[WC] ZrVN2 (P-3m1): DOS within ~0.2 eV of E_F = 0.588 states/eV per atom, avg. Fermi velocity v_F = 2.912 10⁵ m/s, near-E_F spin polarization = 19.77 %, max. atomic spin moment m_s = 0.829 μ_B
[PW91] zinc-blende GaSb: bulk modulus B = 46 GPa; vs expt.: bulk modulus 56.1 GPa (4-coordinated)
[HSE03] In3SbSe6, 2D sheet (remark: doubtful): E_vac − E_VBM = 5.96 eV
[r²SCAN] MnSiN2 (Pna21), (001) biaxial strain, ε = +3.6%: magnetization M = 0.00 μB per atom
[GGA-PBEsol] Ga3P2N (Cmc21), +0.8% [001] uniaxial strain: CBM effective mass = 0.35 m_0
[PBE+D3(BJ)] ordered GaSe0.5S0.5 (P63mc), +2% strain along [1-100], no Poisson relaxation (remark: doubtful): mean electronic dielectric constant ε_∞ = 7.167, orientationally averaged refractive index in the long-wavelength limit = 2.677; vs expt.: unstrained GaSe0.5S0.5 (alloy, P63/mmc): electronic permittivity 6.21 (single-oscillator fit of optical refractive index)
[optB88-vdW] ZrReS3Te (P3m1), (0001) biaxial strain, ε = +1.2%: DOS within ~0.2 eV of E_F = 0.810 states/eV per atom
[GGA-PBE] TaNb3CO3 (R3m), on the lattice of TaNb3CN3: mean nearest-neighbour distance = 2.190 Å, mean O-site bond distance (CN = 6) = 2.249 Å